DFT results

Q: What does LDA give for IrRu3Si4 [Pm, No. 6]?
A: The electronic density of states near the Fermi level (within about 0.2 eV) is 0.509 states/eV per atom.

Q: What does r2SCAN give for Cr2CN [R-3m, No. 166] (spin-polarized, FM) (remark: doubtful)?
A: The formation energy is -0.27 eV/atom.

Task: estimate the GW (G₀W₀@PBE) result for aluminum nitride (AlN) [P6_3/mmc, No. 194].
Answer: theoretical band-gap energy 3.26 eV
As measured, AlN (P63mc) has a band gap of 6.23 eV (300 K).

Q: What does LDA give for NbTe2 [R3m] (at 8 GPa)?
A: The electronic density of states near the Fermi level (within about 0.2 eV) is 0.864 states/eV per atom and the Fermi velocity averaged over the Fermi surface is 2.667 10⁵ m/s.

Q: What does B3PW91 give for AlB3Sb4 [P-43m, No. 215] (strained +4.5% in shear between [001] and [110]) (remark: doubtful: the step to a band edge, which was taken from another method's bands, may not hold here)?
A: The theoretical direct gap E_g,dir is 0.668 eV.

Task: estimate the PBE result for chalcopyrite silver aluminum selenide.
Answer: lattice parameter a 6.029 Å, c-axis lattice parameter 11.12 Å, density 4.810 g/cm3 and nearest-neighbor distance averaged over all atoms 2.488 Å
Experimentally, AgAlSe2 (I-42d) has a = 5.968 Å and a density of 5.07 g/cm³ (chalcopyrite, X-ray).

Q: What does PBE give for HfNbN2 [P-6m2, No. 187]?
A: The formation energy is -1.41 eV/atom.

Q: What does PBEsol give for Co3NiSiPb [P3m1, No. 156]?
A: The lattice parameter a is 3.931 Å, the c-axis lattice parameter is 5.733 Å, the density is 10.19 g/cm3, the nearest-neighbor distance averaged over all atoms is 2.347 Å, the shortest Pb nearest-neighbour distance is 2.614 Å and the longest Pb–neighbour distance in the first coordination sphere is 3.184 Å.